Computed values

| crystal | symmetry | method | mean atomic volume [Å³ per atom] | observed |
|---|---|---|---|---|
| Ta9C3P2S3 | P3m1 | r²SCAN+rVV10 | 15.0 | - |
| thallium indium disulfide-III | - | r2SCAN | 24.2 | volume 23.43 Å³/atom (diffraction) |
| tetragonal FeMoCl4 | I4/m, #87 | r²SCAN+U+rVV10 | 25.5 | - |
| K2SrTa2O7 | I4/mmm | r²SCAN+rVV10 | 14.2 | volume 14.42 Å³/atom (diffraction) |